DFT results

formula & space group & case & observed & method & remark & top zone-centre optical mode [cm⁻¹] \\
\hline
GeS2 & Pna21 & - & - & r2SCAN meta-GGA & without LO-TO splitting & 420 \\
V8SiGe3 & P422 & on the lattice of Mo8SiGe3 & - & r2SCAN meta-GGA & without LO-TO splitting & 389 \\
SrCu$_2$ & #191 & fixed SrZn$_2$ cell & - & SevenNet-0 (machine-learned potential) & without LO-TO splitting & 109 \\
1T-GeTe2 & P-3m1 & - & - & BEEF-vdW & without LO-TO splitting & 145 \\
YRu$_2$P$_2$ & #139 & - & - & PET-OMat-S (machine-learned potential) & without LO-TO splitting & 410 \\
D022 TaAl$_3$ & - & (001) plane strained biaxially by +2% & - & DFT (PBEsol) & without LO-TO splitting & 332 \\
CaZnGa$_2$Al & #119 & - & - & r2SCAN meta-GGA & without LO-TO splitting & 282 \\
Mg3SnSe4 & P4/mmm & on the lattice of Mg3SnS4 & - & HSE06 hybrid DFT & without LO-TO splitting & 328 \\
wurtzite GaP & #186 & - & GaP (zincblende, F-43m): highest zone-centre phonon = 365 cm⁻¹ (quoted experimental phonon frequency) & r2SCAN+D4 & without LO-TO splitting & 381 \\
pyrochlore Lu$_2$V$_2$O$_7$ & - & +1.2% uniaxial deformation along [110] & - & r2SCAN meta-GGA & without LO-TO splitting & 752 \\
Rb2HfCl6 & R-3 & - & - & r2SCAN meta-GGA & without LO-TO splitting & 334 \\
Ta$_3$TiCN$_3$ & #6 & - & - & PET-OMAD-S (machine-learned potential) & without LO-TO splitting & 670 \\
Cu$_2$CdSiS$_2$Te$_2$ & #5 & -2% uniaxial deformation along [001] & - & PET-OMat-S (machine-learned potential) & without LO-TO splitting & 443 \\
LaPd4Zn & Cmmm & -4.5% biaxial strain in the (100) plane, other dimensions held & - & DFT (PBEsol) & without LO-TO splitting & 318 \\
NaBeAs & #129 & - & - & PET-OMat-S+D3(BJ) (machine-learned potential) & without LO-TO splitting & 534 \\
Cd4Bi2O & I4/mmm & - & - & r2SCAN meta-GGA & without LO-TO splitting & 275 \\
SnSTe & #186 & - & - & rev-vdW-DF2 & without LO-TO splitting & 250 \\
Ta$_2$Pd & #139 & - & - & r2SCAN meta-GGA & without LO-TO splitting & 172 \\
Ru$_3$Zn & #187 & (10$\bar{1}$0) plane strained biaxially by -1% & - & DFT (PBEsol) & doubtful: differences from other cells or methods may come from unequal k-meshes, smearings or other settings; without LO-TO splitting & 296 \\
HfIrPtAu & #47 & - & - & PET-OMat-S (machine-learned potential) & without LO-TO splitting & 163 \\
AgAuCuSbS$_4$ & #16 & - & - & HSE06 hybrid DFT & without LO-TO splitting & 394 \\
In$_2$GaSb$_3$ & #156 & - & - & DFT (PBEsol) & without LO-TO splitting & 202 \\
BAl$_3$N$_3$Sb & #156 & - & - & r2SCAN+rVV10 & without LO-TO splitting & 1113 \\
InAl$_2$NAs$_2$ & #44 & -2.25% (100) biaxial strain, out-of-plane dimension fixed & - & DFT (PBEsol) & without LO-TO splitting & 749 \\
In$_3$AlPAs$_3$ & #160 & uniaxial ε_[1$\bar{1}$00] = +3%, ε$_⊥$ = 0 & - & HSE06 hybrid DFT & without LO-TO splitting & 359 \\
Pb2NbO4 & I4/mmm & - & - & r2SCAN meta-GGA & without LO-TO splitting & 525 \\
Cs$_2$Na$_2$HgSb$_2$ & #166 & - & - & BLYP+D3(BJ) & without LO-TO splitting & 192 \\
Mg$_5$ZnS$_2$Te$_4$ & #156 & +2.4% (0001) biaxial strain, out-of-plane dimension fixed & - & r2SCAN meta-GGA & without LO-TO splitting & 360 \\
Zr$_2$RuSi$_2$ & #71 & +1% uniaxial deformation along [001] & - & r2SCAN meta-GGA & without LO-TO splitting & 434 \\
CsNbCl$_6$ & #166 & - & - & PET-MAD-S 1.6 (machine-learned potential) & without LO-TO splitting & 363 \\
In$_4$GaAs$_3$Sb$_2$ & #160 & - & - & r2SCAN meta-GGA & without LO-TO splitting & 222 \\
MgZn$_4$SSe$_4$ & #119 & -2% uniaxial deformation along [001] & - & HSE06 hybrid DFT & without LO-TO splitting & 343 \\